Simulation summary

GGA-PBEsol predicts that cubic EuTiO3 has a single-crystal elastic constant C33 of 367 GPa, a single-crystal elastic constant C44 of 94.5 GPa and a single-crystal elastic constant C66 of 94.5 GPa. Measurements on EuTiO3 (Pm-3m) find a C44 of 116.3 GPa (cubic perovskite, single crystal, 288 K, resonant ultrasound spectroscopy).
GGA-PBE predicts that Ru2TiGe [Fm-3m] has a lattice constant a of 6.082 Å. Experiment gives it a = 6.034 Å (polycrystal, 300 K, powder X-ray diffraction).
GGA-PBE predicts that cubic perovskite TlMnCl3 [Pm-3m] has an isotropic shear modulus of 15.9 GPa, an isotropic Young's modulus of 41.2 GPa, a Poisson coefficient ν in the isotropic approximation of 0.298, a single-crystal elastic constant C11 of 55.3 GPa, a single-crystal elastic constant C12 of 23.3 GPa and a single-crystal elastic constant C13 of 23.3 GPa.
BLYP predicts that spinel MnCr2S4 [Fd-3m] has a cell volume per atom of 19.1 Å³/atom. Experimentally, it has a volume of 18.45 Å³/atom (diffraction).